[r2SCAN+rVV10] Tl4Br3At [Cmmm, no. 65], Zn atom occupying a Tl lattice site (next to 2 At and 4 Br), on 1 of 16 sublattice sites: calculated widest DOS gap near the Fermi level E_F = 1.184 eV, calculated HOMO-LUMO energy gap ΔE_HL = 0.649 eV
[r2SCAN0] ZrSnS3 [Pnma, no. 62], Pb atom occupying a Zr lattice site, on 1 of 8 sublattice sites (remark: doubtful): calculated widest DOS gap near the Fermi level E_F = 1.436 eV, calculated HOMO-LUMO energy gap ΔE_HL = 1.436 eV [lab value: undoped ZrSnS3 (Pnma): band gap = 1.21 eV (powder, optical measurement)]
[HISS] CsPS3 [Immm, no. 71], Se atom occupying a S lattice site (5-fold site), on 1 of 18 sublattice sites: calculated widest DOS gap near the Fermi level E_F = 3.429 eV, calculated HOMO-LUMO energy gap ΔE_HL = 3.429 eV
[GGA-PBEsol] ordered In0.375Ga0.5Al0.125P [Pm, no. 6]: calculated widest DOS gap near the Fermi level E_F = 0.993 eV, calculated HOMO-LUMO energy gap ΔE_HL = 0.993 eV
[GW (G0W0@r2SCAN)] ordered Hg0.5Zn0.5Se [Pmn2_1, no. 31], neutral Se self-interstitial, supercell of 32 atoms: calculated widest DOS gap near the Fermi level E_F = 0.531 eV, calculated HOMO-LUMO energy gap ΔE_HL = 0.531 eV
[r2SCAN+D3(BJ)] Hf2SnSSe5 [Cm], P substituting for Se (site 3 of 3), 1 in 30: calculated widest DOS gap near the Fermi level E_F = 0.238 eV, calculated HOMO-LUMO energy gap ΔE_HL = 0.000 eV
[HSE] Hf2CuLaN4 [Cmcm, no. 63], Ba atom occupying a La lattice site, on 1 of 6 sublattice sites: calculated widest DOS gap near the Fermi level E_F = 0.922 eV, calculated HOMO-LUMO energy gap ΔE_HL = 0.000 eV
[HSEsol] MgLiBN2 [I-4m2, no. 119], neutral Mg monovacancy, supercell of 45 atoms: calculated widest DOS gap near the Fermi level E_F = 3.129 eV, calculated HOMO-LUMO energy gap ΔE_HL = 0.000 eV, total spin moment m_s of the cell = 2 μ_B, maximum local spin moment = 0.169 μ_B